Computed values

monoclinic In2Ga2AsPSb2 (P2), (1,1) superlattice | r2SCAN+D3(BJ) (remark: doubtful: it includes the strain energy of another functional's geometry) | formation enthalpy -0.25 eV per atom
Mo2IrPt5 (Amm2) | PBEsol | formation enthalpy -0.24 eV per atom
triclinic ScGaInAlN4 (P1), (2,2) superlattice | rev-vdW-DF2 (remark: doubtful: it includes the strain energy of another functional's geometry) | formation enthalpy -0.96 eV per atom
Ti2GaGe (P63/mmc) | LDA (remark: doubtful: it includes the strain energy of another functional's geometry) | formation enthalpy -0.33 eV per atom
monoclinic CrTi2HfC2N2 (Cm), (2,2) superlattice | PBEsol | formation enthalpy -1.14 eV per atom
tetragonal Hf4Au2AlIn (P4/nmm), (2,2) superlattice | PET-OMat-S (machine-learned potential) | formation enthalpy -0.34 eV per atom
orthorhombic PdPbSe (Pca21) | MS2 (remark: doubtful: it includes the strain energy of another functional's geometry) | formation enthalpy -0.37 eV per atom
CsAuHgTeSe (Aem2), 1 + 1 superlattice | PET-OMat-S (machine-learned potential) | formation enthalpy -0.53 eV per atom
orthorhombic ordered Ag2In0.5Ga0.5 (Amm2), (1,1) superlattice | LDA (remark: doubtful: it includes the strain energy of another functional's geometry) | formation enthalpy -0.03 eV per atom
monoclinic SrEuCa2Mg2P2As2 (Cm), (1,1) superlattice | r2SCAN (remark: doubtful: it includes the strain energy of another functional's geometry) | formation enthalpy -1.27 eV per atom
orthorhombic HfZrGa2Sn4 (Cmmm), (1,1) superlattice | OFR2 (remark: doubtful: it includes the strain energy of another functional's geometry) | formation enthalpy -0.15 eV per atom
VSe2 (R3m) | r2SCAN+D3(BJ) | formation enthalpy -0.83 eV per atom
tetragonal LaCuAuGe2 (I-4m2) | PBEsol | formation enthalpy -0.62 eV per atom
AlSiP (P3m1) | HSE06 | formation enthalpy -0.43 eV per atom
monoclinic BaEuZn4Si3Ge (Cm), (2,2) superlattice | MACE-MPA-0 (machine-learned potential) | formation enthalpy -0.34 eV per atom
PbMgSeTe (P63mc) | HSE06 | formation enthalpy -0.80 eV per atom
orthorhombic Ta5VPdAu (Pmm2), (1,1) superlattice | rMS-RPBEl (remark: doubtful: it includes the strain energy of another functional's geometry) | formation enthalpy -0.15 eV per atom
LuScNi2Al4 (C2/m), 2 + 2 superlattice | PBEsol | formation enthalpy -0.66 eV per atom
tetragonal W4Co (I4/m) | PET-OMat-S (machine-learned potential) | formation enthalpy 0.20 eV per atom
monoclinic Cu2C2N2SeS (Pm), (1,1) superlattice | PET-OMAD-S (machine-learned potential) | formation enthalpy 0.22 eV per atom
orthorhombic Ca2PdIrIn (Pmmm), (1,1) superlattice | SOGGA11 (remark: doubtful: it includes the strain energy of another functional's geometry) | formation enthalpy -0.54 eV per atom
L12 FePt3 (Pm-3m) | PET-OMat-S (machine-learned potential) (remark: not the ground state) | formation enthalpy -0.21 eV per atom [lab value: formation enthalpy -82.6 kJ/mol (give or take 0.024)]
monoclinic MnAlB (C2/m) | r2SCAN | formation enthalpy -0.20 eV per atom
trigonal Cs2MoI3Br3 (P-3m1), (2,2) superlattice | PBEsol | formation enthalpy -1.15 eV per atom